Computed values

Compound; Space group; Case; Theory; Remark; Result; experimental value
NiO₃Y; #167; -; SOGGA; -; "density of states N(E) averaged over approximately E_F ± 0.4 eV 0.305 states/eV per atom; spin polarisation near the Fermi level -10.65 %; largest atomic spin magnetic moment 0.531 μB"; NiO3Y (monoclinic distorted perovskite, insulating state, P21/c): ordered moment = 0.7 μB (powder, for Ni)
RuTi₂W; #123; -; optB88-vdW; -; density of states N(E) averaged over approximately E_F ± 0.4 eV 0.871 states/eV per atom; -
AlCu₄Ti; #65; -; LDA; -; density of states N(E) averaged over approximately E_F ± 0.4 eV 0.321 states/eV per atom; -
B2 OsSi; -; neutral Si vacancy (V_Si), 32-atom supercell; GGA-PBEsol; -; density of states N(E) averaged over approximately E_F ± 0.4 eV 0.370 states/eV per atom; -
Ba2Zn2Al; C2/m; Li substituting for Zn (9-fold site), 1 in 12; HSE06; doubtful: it relaxed to a cell whose proportions differ from the given one's by over 8%; density of states N(E) averaged over approximately E_F ± 0.4 eV 0.696 states/eV per atom; -
MgRhY; #157; substitutional Hf impurity at the Y site (Hf_Y), substitution level 1/9; HSE06; -; density of states N(E) averaged over approximately E_F ± 0.4 eV 0.481 states/eV per atom; -
La₆NbO₁₂; #148; -; vdW-DF3-opt1; -; density of states N(E) averaged over approximately E_F ± 0.4 eV 0.873 states/eV per atom; -
B2 InLa; -; neutral La-on-In antisite (La_In), 32-atom supercell; vdW-DF-cx; -; density of states N(E) averaged over approximately E_F ± 0.4 eV 0.856 states/eV per atom; -
Ta4AlC3; P63/mmc; Cu substituting for Al, 25% Cu; r²SCAN; -; density of states N(E) averaged over approximately E_F ± 0.4 eV 0.317 states/eV per atom; -
Pd₈Sc₂Te; #123; substitutional P impurity at the Te site (P_Te), substitution level 1/4; r²SCAN+D3(BJ)+SOC; -; density of states N(E) averaged over approximately E_F ± 0.4 eV 0.276 states/eV per atom; -
CuNi₄Ti; #216; -; GGA-PBEsol; -; density of states N(E) averaged over approximately E_F ± 0.4 eV 0.743 states/eV per atom; -
BiPSc₂; #166; substitutional La impurity at the Sc site (La_Sc), substitution level 1/14; r²SCAN+SOC; -; density of states N(E) averaged over approximately E_F ± 0.4 eV 0.369 states/eV per atom; -
Cr₂GeSe₆V; #146; neutral H interstitial (Hᵢ), 40-atom supercell; HSE06; -; "density of states N(E) averaged over approximately E_F ± 0.4 eV 0.125 states/eV per atom; spin polarisation near the Fermi level -37.30 %; M_tot per cell 29 μB"; -
Pt5S4Se3Te3; P1; -; rVV10; -; density of states N(E) averaged over approximately E_F ± 0.4 eV 0.293 states/eV per atom; -
MoS₂Se₂Ti; #6; substitutional I impurity at the S site (I_S) (site 3 of 4), 12.5% I doping; r²SCAN; -; density of states N(E) averaged over approximately E_F ± 0.4 eV 0.421 states/eV per atom; -
ZrPtSe2Te2; P3m1; neutral Te vacancy (site 4 of 4), 36-atom cell; rev-vdW-DF2; doubtful; density of states N(E) averaged over approximately E_F ± 0.4 eV 0.322 states/eV per atom; -